First-principles data

Within HSE06 hybrid DFT, PbTiAs$_2$O$_8$ (space group C2/m) (in the unit cell of BaTiAs$_2$O$_8$) is found to have a calculated band gap E$_g$ of 4.26 eV.
CrN$_2$ (chromium dinitride) (space group P$\bar{6}$m2) was studied in vdW-DF, where its bulk elastic modulus equals 303 GPa. Experimentally, CrN2 (P63/mmc) has a bulk modulus of 286 GPa (in situ high-pressure X-ray diffraction).
Within MACE-MPA-0 (machine-learned potential), Al$_5$B$_2$P$_2$As$_5$ (space group R3m) is found to have an E$_f$ of -0.21 eV per atom.
Ta$_4$Cu (space group I4/m) was studied in PET-OMat-S (machine-learned potential), where its wavenumber of the lowest-lying optical phonon at the Brillouin zone centre (negative if imaginary) equals 96.54 1/cm.
Within r2SCAN meta-GGA, MgTiF$_6$ (magnesium fluorotitanate) (space group R$\bar{3}$) is found to have a cell volume per atom of 13.2 Å3/atom.
Within PBEsol+D3(BJ), C$_7$H$_8$Se (space group P2$_1$) (remark: doubtful) is found to have an electron band mass of 1.81 m_0.
Within OFR2, Ge$_2$Bi$_2$S$_2$Te$_3$ (space group R3m) ((0001) biaxial strain, ε = +0.8%) is found to have a calculated band gap E$_g$ of 0.57 eV.
Within DFT (PBEsol), C15 ZrCr$_2$ ((111) biaxial strain, ε = +3%) is found to have a cell volume per atom of 14.9 Å3/atom. In the lab, unstrained ZrCr2 (Fd-3m) shows a volume of 15.65 Å³/atom (diffraction).
Within DFT-LDA, BaPtO3 (space group Cmcm) (remark: doubtful: it includes the strain energy of another functional's geometry) is found to have an E$_f$ of -1.89 eV per atom.
Rh$_3$Ni$_3$Cu$_2$Al$_8$ (space group P4/mmm) was studied in BEEF-vdW, where its electronic DOS in a window of about ±0.4 eV centered on the Fermi energy equals 0.397 states/eV per atom.
Within optPBE-vdW, SrAg$_2$SnS$_3$Se (space group P1) (uniaxial strain ε = +1.5% along [010]) is found to have an E(ε) − E(0) of 0.374 meV/atom and a uniaxial stress (+ tensile, − compressive) of 0.346 GPa.
Within r2SCAN meta-GGA, ZnGaAlS$_4$ (space group I$\bar{4}$) ((001) biaxial strain, ε = +2.4%) is found to have a strain component in the direction normal to (001) of -2.415 %.
Within DFT (PBEsol), Co4Ni4N (space group I4/mmm) (+2.4% uniaxial strain along [001]) is found to have a mean strain normal to the load axis of -0.682 %.
Within HSEsol, Ag2MgZrSeS3 (space group Pm) is found to have a calculated min. direct gap of 1.759 eV.
Within MS-PBEl, Ba$_2$Pt$_3$CuSn$_4$ (space group P$\bar{4}$m2) is found to have a calculated band gap E$_g$ of 0.00 eV.
Cs$_2$Se$_5$ (space group C2/m) was studied in r2SCAN meta-GGA, where its Debye temperature derived from elastic moduli equals 137.7 K.